Simulation summary

With DFT-r2SCAN, we obtain for ordered Cd0.5Zn0.5O in P3m1, no. 156 a computed band gap of 0.40 eV.
With DFT-HSE06, we obtain for a (100) slab of ZrO2 (zirconium oxide) in P42/nmc, no. 137 (t_film = 3.6 Å) an ionization potential of 7.27 eV.
Calculations on a (100) slab of Cu3Mn2 in C2/m, no. 12 (t_film = 7.3 Å) with DFT-PBE yield a net magnetic moment of 1.51 μB per atom.
Calculations on a Zn atom occupying a Ga lattice site in Cu2GaO4Sc in P-3m1, no. 164 (substitution level 1/4) with DFT-r2SCAN yield a net spin moment of the cell of 1 μB and a largest spin moment on one atom of 0.119 μB.
With r²SCAN+rVV10, we obtain for B4ReV in P-6m2, no. 187 a density of states within about 0.4 eV of the Fermi level of 0.268 states/eV per atom.
With DFT-PBEsol, we obtain for a Fe atom occupying a Ni lattice site in CoNi3Si8 in Pm-3m, no. 221 (substitution level 1/12) (remark: doubtful) a substitution energy of -0.97 eV.
With PBE+D3(BJ), we obtain for a neutral W vacancy defect in NbSSe3W in P3m1, no. 156 (simulation box of 24 atoms) a density of states within about 0.4 eV of the Fermi level of 0.696 states/eV per atom.
With HSE06@PBE, we obtain for a sheet of Ge2PBr in Pmn21 (2 layers) a computed band gap of 1.63 eV.
With DFT (LDA), we obtain for the (11-20) surface of InGaAl2N4 in P3m1 (4.9 Å film) (remark: doubtful: it includes the strain energy of another functional's geometry) a surface energy of 1.97 J/m².
Calculations on a neutral Ge vacancy (site 3 of 9) in SnGe9 in Cm (30-atom cell) with DFT (LDA) yield a density of states within about 0.4 eV of the Fermi level of 0.197 states/eV per atom.
Calculations on the (11-20) surface of NiFe in P-6m2 (6.2 Å film) with PET-OMat-S (machine-learned potential) yield a surface energy of 2.41 J/m².
With DFT-PBE, we obtain for a (110) slab of zinc-blende gallium bismide in F-43m, no. 216 (t_film = 9.0 Å) (remark: doubtful: it includes the strain energy of another functional's geometry) a surface energy of 0.31 J/m².
Calculations on a two-dimensional crystal of Br8Ta3 with DFT (LDA) yield a work function of 4.09 eV.
Calculations on a (11-20) slab of AgAu3In in P3m1, no. 156 (t_film = 4.6 Å) with PET-MAD-S 1.6 (machine-learned potential) yield a surface energy of 0.76 J/m².
Calculations on BrC2Y3 in P-3m1, no. 164 with PET-OMat-S (machine-learned potential) yield a lowest optical phonon at the zone centre (negative if imaginary) of 58.43 cm⁻¹.
Calculations on Hf3O14SnY4 in R-3m, no. 166 with MACE-MPA-0 (machine-learned potential) yield a bulk modulus of 181 GPa.
Calculations on a Pb atom occupying a Ge lattice site in ordered NiGe0.25Si0.75 in R3, no. 146 (substitution level 1/4) with PET-OMAD-S (machine-learned potential) (remark: doubtful: it relaxed to a cell whose proportions differ from the given one's by over 8%) yield a substitution energy of 2.05 eV.
Calculations on a neutral In-on-Sb antisite defect (next to 3 Al and 1 In) in AlAsIn2Sb2 in P3m1, no. 156 (simulation box of 24 atoms) with DFT (LDA) yield a computed gap between filled and empty levels of 0.000 eV.
With DFT-PBEsol, we obtain for a (010) slab of demicheleite-(I) (bismuth thioiodide) (t_film = 8.3 Å) an ionization potential of 6.03 eV. When BiSI (Pnma) is measured, the ionisation energy is 6.1 eV (approximate; BiOI contamination observed on sample surface).
With DFT-r2SCAN, we obtain for Ga substituting for Ge (site 2 of 2) in ScGe2SbTe5 in P3m1 (1 in 8) (remark: doubtful: it includes the strain energy of another functional's geometry) a substitution energy of -0.21 eV.
With DFT-PBE, we obtain for Pt2GeSi in Pmn21 a density of states within about 0.2 eV of the Fermi level of 0.251 states/eV per atom.
Calculations on HfS8Sn2Ta in P2/m, no. 10 with PET-OMat-S (machine-learned potential) (remark: doubtful: it includes the strain energy of another functional's geometry) yield a formation energy of -0.79 eV per atom.
With PBE+D3(BJ), we obtain for a Cu atom occupying a Mg lattice site in Al2MgS2Se2 in R-3m, no. 166 (ε_biaxial = -2.4%, strain plane (0001) in the ordered-cell basis, doping level 1/4) a lattice constant a of 3.694 Å, a lattice constant c of 37.65 Å, a mean distance from the doped site to its 6 nearest neighbours of 2.461 Å and a change in volume per atom of -0.422 %.
With PBE+D3(BJ), we obtain for a (11-20) slab of BiSeTeTl in R3m, no. 160 (t_film = 8.7 Å) an ionization potential of 4.49 eV.
Calculations on a (10-10) slab of wurtzite aluminium arsenide (t_film = 17.4 Å) with HSE06@PBE yield an electron affinity of 3.52 eV. In experiments on AlAs (zincblende, F-43m), the electron affinity is 3.5 eV (298 K).
Calculations on the (010) surface of marcasite-type FeSe2 in Pnnm (8.7 Å film) with DFT-PBEsol (remark: doubtful: it includes the strain energy of another functional's geometry) yield a surface energy of 1.22 J/m².
With SCAN, we obtain for Bi2CuLiO6 in R32, no. 155 a density of states within about 0.4 eV of the Fermi level of 0.294 states/eV per atom.
Calculations on a two-dimensional crystal of α-germanium(II) selenide in Pnma, no. 62 (1L) with HSE06@PBE yield an ionization potential of 4.75 eV. Experiment gives GeSe (orthorhombic layered, Pnma) an ionisation energy of 5.48 eV (XPS).
With PW91, we obtain for rock-salt SiC in Fm-3m a computed band gap of 0.00 eV. In the lab, SiC (6H) shows a band gap of 3.02 eV (at low temperature).
Calculations on a sheet of HfZrSnSe6 in P312 (1 layer) with DFT-PBE yield an electron affinity of 5.60 eV.
Calculations on ordered Mg0.2Zn0.8O in I-4, no. 82 with DFT-PBEsol yield a volume of 11.8 Å³ per atom.
Calculations on a neutral Ge-on-C antisite defect (site 2 of 5) in C5GeSi5Sn in P3m1, no. 156 (36-atom host supercell, chemical potentials taken from the elemental phases) with PET-OMat-S (machine-learned potential) yield a formation energy of 1.71 eV.